Compound  Space group  Theory  Remark  Result  experiment
monoclinic B2S3  P21/c  hybrid DFT (HSE06)  -  theoretical least direct gap 3.51 eV  -
o-LuFeO3  -  HSEsol  in its own antiferromagnetic order  net moment 0.00 μB/atom  saturation moment per atom 0.0108 μB (orthoferrite, in a saturating field, weak ferromagnetic moment of canted antiferromagnet)
orthorhombic perovskite LaGaO3  -  AM05  -  lattice constant a 5.510 Å; lattice constant b 7.780 Å; lattice constant c 5.501 Å  a = 3.875 Å (perovskite, on the paper's own axes)
B2 RuAl  Pm-3m  vdW-DF2  -  elastic constant C33 275 GPa; elastic constant C44 98.2 GPa; elastic constant C66 98.2 GPa  -
CsAg5Te3  P42/mnm, no. 136  MS2  -  energy of formation -0.30 eV/atom  -
Yb2Ti2O7  Fd-3m  BEEF-vdW  -  net moment 0.18 μB/atom  -
B2 YAu  -  DFT (r2SCAN)  -  cohesive energy 4.69 eV per atom  -
α-KHF2  I4/mcm  B3LYP  -  highest phonon at Γ with LO-TO splitting 1665 cm⁻¹  -
SrB4O7  Pmn21, no. 31  SCAN  -  volume 8.3 Å³/atom  volume 8.37 Å³/atom (diffraction)
CeNi2Al3  P6/mmm, no. 191  r2SCANh  -  energy of formation -0.66 eV/atom  -
scheelite-type PbMoO4  -  BLYP  -  isotropic shear modulus 20.1 GPa; isotropic Young's modulus 54.4 GPa; isotropic Poisson's ratio 0.349; elastic constant C11 89.3 GPa; elastic constant C12 53.9 GPa; elastic constant C13 45.0 GPa  shear modulus 25 GPa (wulfenite, single crystal, 298 K, isotropic average), Young's modulus 66 GPa, Poisson's ratio 0.35, C11 109.2 GPa (experiment of Coquin 1971), C12 68 GPa (wulfenite, 298 K), C13 53 GPa (wulfenite, 298 K)
CaFe4Sb12  Im-3, no. 204  r2SCAN0  -  volume 23.8 Å³/atom  -
D03 Fe3Ga  -  rVV10  -  spin moment of Fe 2.39 μB  ordered moment 2.5 μB (for Fe)
euclase (BeAlSiO4(OH))  -  HSEsol  -  theoretical least direct gap 7.68 eV  -
Tl2CeP2S7  P21/c, no. 14  rev-vdW-DF2  -  lattice constant a 9.230 Å; lattice constant b 6.722 Å; lattice constant c 20.470 Å; cell angle β 108.00 degrees  -
bcc Fe  -  r2SCANh  -  Debye temperature 397 K  Debye temperature 467 K (bulk Fe, approximate value)